Simulation summary

When ScLuO₃ (space group P3m1) is calculated with PBEsol, the Debye temperature from elastic wave velocities is 338.1 K.

We ran PBEsol on HfNbC₂ (space group P4/mmm) and found that its Debye temperature from elastic wave velocities is 644.7 K.

When ScAlO₃ (space group R3m) is calculated with PBEsol, the Debye temperature from elastic wave velocities is 766.0 K.

When ordered Ge₀.₈Si₀.₂ (space group R3̄m) is calculated with r2SCAN, the Debye temperature from elastic wave velocities is 410.6 K.

When 4H-Ag (initial symmetry P63/mmc) is calculated with GFN1-xTB (tight binding), the Debye temperature from elastic wave velocities is 208.8 K. When Ag (856-layer polytype, Fm-3m) is measured, the Debye temperature is 215 K (calorimetric, from temperature where cv = 2.856R).

When ordered Ga₀.₂Al₀.₈P (space group Imm2) is calculated with GFN1-xTB (tight binding), the Debye temperature from elastic wave velocities is 454.2 K.

We ran PBEsol on Ga₃P₂As (space group I4̄m2) and found that its Debye temperature from elastic wave velocities is 394.6 K.

We ran PBE on PdCd (space group P6̄m2) and found that its Debye temperature from elastic wave velocities is 220.2 K.

When Ru₃Sb (space group Pmmn) is calculated with PBE, the Debye temperature from elastic wave velocities is 329.1 K.

When YSc₂In₂N₅ (space group R3̄m) is calculated with PBEsol, the Debye temperature from elastic wave velocities is 581.5 K.

We ran LDA on ordered AgAl₀.₅Ga₀.₅Se₂ (space group I4̄) and found that its Debye temperature from elastic wave velocities is 224.2 K.

When B₃NPAs (space group P3m1) is calculated with PBEsol, the Debye temperature from elastic wave velocities is 783.0 K.

We ran EAM (force field) on CuAl₃ (space group P4/mmm) and found that its Debye temperature from elastic wave velocities is 522.4 K.

When ordered In₀.₅GaAl₀.₅O₃ (space group R3) is calculated with r2SCAN, the Debye temperature from elastic wave velocities is 617.7 K.

We ran LDA on KMgBi (space group P4/nmm) and found that its Debye temperature from elastic wave velocities is 186.4 K. Measurements on KMgBi (P4/nmm) find a Debye temperature of 212 K (single crystal, calorimetric, T^3 term of heat capacity).

When Mg₂BiSb₃O₁₂ (space group Cmm2) is calculated with r2SCAN, the Debye temperature from elastic wave velocities is 563.9 K.

We ran PBE on Co₃Fe (space group Pm3̄m) and found that its Debye temperature from elastic wave velocities is 466.6 K.

We ran PBE on ordered In₀.₅Al₀.₅P (space group P3m1) and found that its Debye temperature from elastic wave velocities is 371.2 K.

When ordered Sr₀.₅Ca₀.₅Te (space group P4/mmm) is calculated with PBEsol+D3, the Debye temperature from elastic wave velocities is 245.7 K.

We ran PET-OMAD-S+D3(BJ) (machine-learned potential) on In₆PAs₄Sb (space group Pm) and found that its Debye temperature from elastic wave velocities is 225.6 K.

When HfTaGe₂ (space group P4/mmm) is calculated with PBEsol, the Debye temperature from elastic wave velocities is 295.7 K.

We ran PBEsol on ordered Cd₀.₂₅Zn₀.₇₅S₀.₇₅Se₀.₂₅ (space group R3m) and found that its Debye temperature from elastic wave velocities is 288.0 K.

We ran AM05 on InGaAlAs₃ (space group P3m1) and found that its Debye temperature from elastic wave velocities is 308.3 K.

We ran PBEsol on FeCoMn₂ (space group Fm3̄m) and found that its Debye temperature from elastic wave velocities is 528.5 K.

When Cu3In2ScO6 (space group P-3m1) is calculated with PBEsol+U, the Debye temperature from elastic wave velocities is 347.3 K.

We ran PET-OMat-S (machine-learned potential) on YSb (space group F4̄3m) and found that its Debye temperature from elastic wave velocities is 74.24 K.

We ran PET-MAD-S 1.6 (machine-learned potential) on WMo₂N₃ (space group Cm) and found that its Debye temperature from elastic wave velocities is 589.5 K.

We ran PET-OMat-S (machine-learned potential) on Al₃N₂P (space group Imm2) and found that its Debye temperature from elastic wave velocities is 743.5 K.

We ran PBEsol on TiO₂ (space group P4₂/mnm) (lattice parameters set to SnO₂ values) and found that its Debye temperature from elastic wave velocities is 642.2 K. Measurements on unstrained TiO2 (rutile, P42/mnm) find a Debye temperature of 726 K (derived from elastic constants).

We ran PBEsol on scheelite-type YAsO4 (space group I41/a) and found that its Debye temperature from elastic wave velocities is 538.5 K.

We ran PET-MAD-S 1.6 (machine-learned potential) on InGa₂N₂As (space group Imm2) and found that its Debye temperature from elastic wave velocities is 349.4 K.

When TaHfC₂ (space group P4/mmm) is calculated with PBEsol, the Debye temperature from elastic wave velocities is 577.6 K.